Calculated properties

compound & space group & system & method & remark & theoretical band gap E$_{g}$ [eV] & observed \\
\hline
BaSrNH & No. 8 & -1% (010) biaxial strain & DFT (PBEsol) & - & 1.82 & - \\
CdAl$_{2}$SnO$_{6}$ & No. 164 & -1% (0001) biaxial strain & HSE06 hybrid DFT & - & 0.52 & - \\
hemusite (Cu$_{6}$SnMoS$_{8}$) & - & P = 6 GPa & BEEF-vdW & - & 0.84 & - \\
YPdAl5 & P4/mmm & +1% uniaxial strain along [100], other dimensions held & HISS+SOC & - & 0.00 & - \\
Zr$_{2}$Ru$_{6}$C & No. 225 & - & mBEEF & - & 0.00 & - \\
Ti$_{4}$O$_{5}$ & No. 87 & - & HSE12s & - & 0.00 & - \\
Mg7FeO8 & P4/mmm & - & PBEsol+DMFT & - & 3.58 & - \\
Ba4Al6O12S & I-43m & - & DFT (PBEsol) & - & 3.09 & - \\
Ca2GeS4 & P21/m & +2.4% uniaxial strain along [001], other dimensions held & revPBE0 & - & 4.08 & - \\
U2AsN2 & P-3m1 & - & PBEsol+SOC & doubtful & 0.00 & - \\
Ta$_{2}$Ir$_{5}$RuSi$_{4}$ & No. 139 & - & DFT (PBEsol) & - & 0.00 & - \\
In2Al3N5 & C2/m & +1% biaxial strain in the (001) plane & HSE06 hybrid DFT & - & 3.29 & - \\
carbon dioxide & No. 60 & P = 6 GPa & DFT-LDA & doubtful: the pseudopotential, basis or grid may have caused an error & 6.90 & - \\
calcium indium oxide & No. 227 & - & BEEF-vdW & - & 2.06 & CaIn2O4 (orthorhombic, Pnma): band gap 3.88 eV (powder, diffuse reflectance) \\
corundum-type Mg4Ta2O9 & P-3c1 & +2% biaxial strain in the (11-20) plane, other dimensions held & HSEsol & - & 5.82 & - \\
Na$_{2}$TlNbO$_{4}$ & No. 121 & +1% (110) biaxial strain & r2SCAN meta-GGA & - & 3.86 & - \\